Simulation summary

1. double perovskite Sr2ZnWO6 (P21/c): r2SCAN net magnetic moment 0.00 μB/atom
2. Al38VN39 (P31m): r2SCANh (remark: the magnetic order is undecided) net magnetic moment 0.03 μB/atom
3. Be3WO4N4F4 (Pna21): r2SCAN net magnetic moment 0.00 μB/atom
4. cubic perovskite SrFeO3 (Pm-3m): r2SCAN+U net magnetic moment 0.80 μB/atom; vs observed: saturation moment per atom = 0.7 μB (in a saturating field, 4 K, pulsed-field magnetization along [111])
5. Pt10Au5B2 (P31m): r2SCAN net magnetic moment 0.00 μB/atom
6. HfMnHg4 (P4/nmm): r2SCAN net magnetic moment 0.00 μB/atom
7. K5Li5Tl2Ba5Zn6GeF36 (Cm): r2SCAN net magnetic moment 0.00 μB/atom
8. Be2GeSiAs4 (I-4): r2SCAN+rVV10 net magnetic moment 0.00 μB/atom